Calculated properties

Task: estimate the r2SCAN result for monoclinic MgNiPt$_3$S$_5$O$_3$ (Cm).
Answer: enthalpy of formation -0.6 eV atom⁻¹

Q: What does r2SCAN give for tetragonal CaCoNiGe$_2$ (I$\bar{4}$m2)?
A: The density of states within about 0.2 eV of the Fermi energy is 0.442 states/eV per atom, the spin polarisation in the vicinity of the Fermi level is 16.35 %, the maximum site-projected spin moment is 1.076 Bohr magnetons and the orbital magnetic moment of the most magnetic element is 0.047 Bohr magnetons.

Q: What does r2SCAN give for rhombohedral ordered CdSe$_{0.125}$Te$_{0.875}$ (R3m)?
A: The enthalpy of formation is -0.6 eV atom⁻¹.

Task: estimate the r2SCAN result for cubic rubidium thioarsenate (I$\bar{4}$3m).
Answer: m$_h$* (harmonic average over directions) 1.900 m_e

Q: What does GW (G₀W₀@r2SCAN) give for orthorhombic CsCuZnSe$_2$ (Cmme)?
A: The calculated E$_{gap}$ is 2.9 eV.

Q: What does SevenNet-l3i5 (machine-learned potential) give for AgCu4CoSn2 (Pmm2) (+2% biaxial strain in the (010) plane)?
A: The strain energy E$_s$ is 4.646 meV/atom and the mean biaxial stress (tension positive) is 2.498 GPa.

Q: What does HSE06+D3 give for monoclinic C$_2$N$_4$O$_4$S$_3$ (C2/c) (under 4.5 GPa)?
A: The cell length a is 12.96 Å, the b-axis lattice constant is 7.999 Å, the unit cell dimension c is 7.849 Å, the volumetric mass density is 2.418 g cm⁻³, the average nearest-neighbor distance is 1.368 Å and the minimum first-shell distance around O is 1.217 Å.
In experiments on C2N4O4S3 (C2/c), b = 8.436 Å (single crystal, 293 K, single-crystal X-ray diffraction, on the paper's own axes).

Q: What does HSE06 give for monoclinic C$_6$H$_8$Cl$_2$N$_2$Pd (P2/c) ((010) plane strained biaxially by -1%)?
A: The calculated direct gap E$_g$,dir is 2.885 eV.

Task: estimate the PET-MAD-S 1.6 (machine-learned potential) result for orthorhombic Ga$_2$AlAsN$_2$ (C222$_1$).
Answer: Voigt–Reuss–Hill shear modulus 75.95 GPa, VRH-averaged elastic modulus E 191.3 GPa, isotropic Poisson ratio (VRH) 0.260, Vickers hardness H$_V$ from an empirical formula 11.47 GPa, speed of sound (longitudinal, polycrystalline) 6.700 km s⁻¹ and speed of sound (shear waves, polycrystal) 3.817 km s⁻¹

Q: What does PET-MAD-S 1.6 (machine-learned potential) give for monoclinic Ca$_2$Au$_2$Ag$_3$ (C2/m)?
A: The Voigt–Reuss–Hill shear modulus is 22.07 GPa, the VRH-averaged elastic modulus E is 59.26 GPa, the isotropic Poisson ratio (VRH) is 0.342, the speed of sound (longitudinal, polycrystalline) is 3.252 km s⁻¹, the speed of sound (shear waves, polycrystal) is 1.592 km s⁻¹ and the θ$_D$ from the mean sound velocity is 190.8 K.

Q: What does PBEsol give for trigonal BAl$_3$AsSb$_3$ (P3m1)?
A: The enthalpy of formation is 0.2 eV atom⁻¹.

Task: estimate the r2SCAN+rVV10 result for tetragonal ordered TaPdAl$_{0.5}$In$_{0.5}$ (P$\bar{4}$m2).
Answer: enthalpy of formation -0.2 eV atom⁻¹

Task: estimate the HSE03 result for B8 beryllium telluride (under 10 GPa).
Answer: density of states within about 0.2 eV of the Fermi energy 0.115 states/eV per atom

Task: estimate the MACE-MPA-0 (machine-learned potential) result for orthorhombic FePd$_2$ (Pnma).
Answer: mean atomic volume 15 Å3/atom

Task: estimate the PBEsol result for Cs6H4ClF (C2/m).
Answer: mean atomic volume 32 Å3/atom

Task: estimate the PBEsol result for monoclinic Li$_2$CrBr$_4$ (C2/m) (in the unit cell of Li$_2$CrCl$_4$).
Answer: net magnetic moment μ 0.0 μB per atom